DFT-PBEsol run on orthorhombic Mn5PtC2 [Immm, No. 71] finished: atomic volume = 10 Å³ per atom
optPBE-vdW run on tetragonal MgAu2Al [I4/mmm, No. 139] finished: atomic volume = 17 Å³ per atom
DFT-PBEsol run on VRh3 [Pm-3m] finished: atomic volume = 13 Å³ per atom; vs experimental value: volume 13.55 Å³/atom (diffraction)
PET-OMat-S (machine-learned potential) run on orthorhombic BaMg2Te3 [Immm, No. 71] finished: atomic volume = 34 Å³ per atom
DFT-r2SCAN run on Co4CN [Fdd2] finished: atomic volume = 9 Å³ per atom
DFT-PBEsol run on monoclinic HfTiV10 [C2/m, No. 12] finished: atomic volume = 14 Å³ per atom
DFT-r2SCAN run on tetragonal InGaAl2P4 [I-42m, No. 121] finished: atomic volume = 22 Å³ per atom
DFT-r2SCAN run on rhombohedral NaAcPo2 [R-3m, No. 166] finished: atomic volume = 39 Å³ per atom
DFT-r2SCAN run on L12 TmIn3 finished: atomic volume = 25 Å³ per atom; vs experimental value: volume 22.10 Å³/atom (diffraction)
DFT-PBEsol run on K3In2Br5 [I4/mmm] finished: atomic volume = 35 Å³ per atom
SevenNet-l3i5 (machine-learned potential) run on orthorhombic CsMgZn3P3 [Pmm2, No. 25] finished: atomic volume = 23 Å³ per atom
DFT-HSE06 run on MgCd3ZnS3Se2 [Cm] finished: atomic volume = 25 Å³ per atom